Within r2SCAN+D3(BJ), Hf3NbS8 in P2/m (+3% uniaxial strain along [010], other dimensions held) is found to have an E_strain of 8.695 meV per atom and an axial stress under uniaxial loading (tensile positive) of 4.306 GPa.

NbWSe4 in P-6m2, no. 187 was studied in PBE+D3(BJ), where its average volume per atom equals 20 Å³/atom.

TlCu4Se3 in P4/mmm, no. 123 (-1% uniaxial strain along [001]) was studied in PBEsol, where its mean strain normal to the load axis equals 0.390 %.

PbLa2HfO6 in P21/c, no. 14 was studied in MACE-MPA-0 (machine-learned potential), where its heat of formation equals -3.1 eV per atom.

Within r²SCAN, YPaO4 in I41/amd, no. 141 (+1.5% biaxial strain in the (001) plane) is found to have a strain component in the direction normal to (001) of -0.749 %.

Within PBE, Y4MnFe2B6 in R-3m is found to have a heat of formation of -0.4 eV per atom.

Within LDA, CuGa5Se8 in P-42m, no. 111 (-2.4% uniaxial strain along [110]) is found to have an average volume per atom of 22 Å³/atom.

Within PBEsol, Zr3Ga2 in P4/mbm, no. 127 (-0.75% biaxial strain in the (001) plane) (remark: doubtful) is found to have an E_strain of 1.250 meV per atom.

ordered Ge0.5Si0.5O2 in Cmmm, no. 65 (+2% biaxial strain in the (001) plane) was studied in HSE03, where its theoretical bandgap equals 4.4 eV.

In the lab, Ga0.75Al0.25As (alloy, F-43m) shows a band gap of 1.81 eV (film, 300 K, direct, reflectivity). Within HSE03, ordered Ga0.75Al0.25As in Amm2, no. 38 (at 6 GPa) is found to have a theoretical Eg (direct) of 1.661 eV.

Within PBEsol, Fe2GaN in P21, no. 4 is found to have a unit-cell edge length a of 4.361 Å, a b-axis lattice constant of 4.653 Å, a unit-cell parameter c of 4.390 Å, a mass per unit volume of 7.818 g/cm3, a mean nearest-neighbour distance of 1.942 Å and an interaxial angle β in the conventional cell of 111.2 deg.

Sb2SSeTe in R3m, no. 160 (+1.5% biaxial strain in the (0001) plane) was studied in MACE-MPA-0+D3(BJ) (machine-learned potential), where its E_strain equals 2.290 meV per atom and its average in-plane normal stress (+ tensile, − compressive) equals 0.910 GPa.

Within HSE06, MgCd3S2Se2 in Amm2, no. 38 (-1.2% biaxial strain in the (010) plane) is found to have a theoretical bandgap of 2.2 eV.

Within optB88-vdW, HgAl2SiO6 in P-3m1, no. 164 (remark: doubtful: the gap is so narrow that the bands may be inverted) is found to have an electron effective mass of 0.32 mₑ.

Within EAM (force field), Ti2CoCu in P4/mmm (+2.25% shear strain between [100] and [001]) is found to have an E_strain of 2.012 meV per atom and a σ_shear of 1.979 GPa.

Within rev-vdW-DF2, SbB5P6 in Amm2, no. 38 is found to have an average volume per atom of 17 Å³/atom.

A sheet of WTe2 was studied in HSE06, where its theoretical bandgap equals 1.7 eV.

Within PBE+D3(BJ), PtMoSe3Te in P3m1, no. 156 is found to have an average volume per atom of 21 Å³/atom.

CoPt4Pd3Si8 in Pm, no. 6 (+3.6% uniaxial strain along [100]) was studied in PET-OMat-S (machine-learned potential), where its E_strain equals 6.462 meV per atom and its axial stress under uniaxial loading (tensile positive) equals 3.796 GPa.

Within SevenNet-0 (machine-learned potential), Ba2SnO4 in Pnma, no. 62 is found to have a wavenumber of the lowest-lying optical phonon at the Brillouin zone centre (negative if imaginary) of -64.37 cm⁻¹.

Ru6AgNi in P-6m2 was studied in PBEsol, where its average volume per atom equals 13 Å³/atom.

TiMo2ReS8 in P3m1, no. 156 was studied in r²SCAN, where its largest atomic spin magnetic moment equals 0.520 Bohr magnetons.

When unstrained CoFe (Pm-3m) is measured, the volume is 11.66 Å³/atom (diffraction). Within MACE-MPA-0 (machine-learned potential), CoFe in Imma (+0.8% biaxial strain in the (001) plane) is found to have an average volume per atom of 12 Å³/atom.

Within PBEsol, Na2NdBiSb in P4/nmm is found to have a unit-cell edge length a of 4.705 Å, a unit-cell parameter c of 13.19 Å, a mass per unit volume of 5.927 g/cm3 and a mean nearest-neighbour distance of 3.033 Å.